{"compound": "zinc-blende AlAs", "space_group": "F-43m", "system": "at 6 GPa", "method": "PBEsol", "B0 [GPa]": 97, "expt.": "AlAs (F-43m) at ambient pressure: bulk modulus 74 GPa (X-ray diffraction in a diamond anvil cell)"}
{"compound": "NbAu3", "space_group": "P6_3/mmc, hexagonal", "method": "PBEsol", "B0 [GPa]": 187}
{"compound": "GaBiTeSe", "space_group": "Cm, monoclinic", "method": "PBEsol", "B0 [GPa]": 37}
{"compound": "marcasite FeTe2", "space_group": "Pnnm", "system": "at 4.5 GPa", "method": "PET-OMAD-S (machine-learned potential)", "B0 [GPa]": 125}
{"compound": "TaTiN2", "space_group": "Pmn2_1, orthorhombic", "method": "PBEsol", "B0 [GPa]": 227}
{"compound": "Sn5C3Ge2", "space_group": "I-4m2, tetragonal", "method": "r2SCAN", "B0 [GPa]": 90}
{"compound": "Au4Mg3In5", "space_group": "P-43m, cubic", "method": "PBEsol", "B0 [GPa]": 74}
{"compound": "CuInGa4O8", "space_group": "F-43m, cubic", "method": "PBEsol", "B0 [GPa]": 174}
{"compound": "TaRuAgNi", "space_group": "Pmmm", "method": "MACE-MPA-0 (machine-learned potential)", "B0 [GPa]": 212}
{"compound": "ZrPdIn5", "space_group": "P4/mmm", "method": "PBEsol", "B0 [GPa]": 86}
{"compound": "SnHfV2S8", "space_group": "P2/m, monoclinic", "method": "rVV10", "B0 [GPa]": 42}
{"compound": "Ba4SrTe5", "space_group": "R-3m, rhombohedral", "method": "rev-vdW-DF2", "B0 [GPa]": 34}